Compound	Symmetry	System	Theory	Calculated minimum direct energy gap [eV]	experiment
BaSe3	P-421m	-	HSE06@PBE	1.921	smallest direct gap 1.7 eV (powder, optical absorption edge)
WMoSe4 (tungsten molybdenum selenide)	-	atomically thin sheet	WC	1.546	-
TaSbO5	#6	-	PBE0@PBE	4.104	-
zinc-blende SiGe	-	+3.6% biaxial strain in the (110) plane, other dimensions held	HSEsol	1.500	-
SnSi3C4	#156	+0.75% biaxial strain in the (0001) plane	GLLB-SC	3.418	-
SnSiO4	#65	on the lattice of TiSiO4	GW (G₀W₀@LDA)	5.952	-
lanthanum niobate	#115	-	HSEsol	3.252	LaNbO4 (C2/c): optical gap 4.35 eV (from a fit that allows for excitons, at an unstated temperature, by diffuse reflectance, on a powder)
OsGe (osmium germanide)	#198	-	GW (G₀W₀@PBE)	0.699	-
NaLiCu2Te2	P-3m1	-	PBE	0.821	-
CaZn3O4 (calcium zinc oxide)	#121	-0.5% uniaxial strain along [100]	r2SCAN	1.924	-
Ba2HgO3 (barium mercury oxide)	#15	-	r2SCAN	1.718	-
Ce3HfO8	C2/m	-	HSE03	3.432	-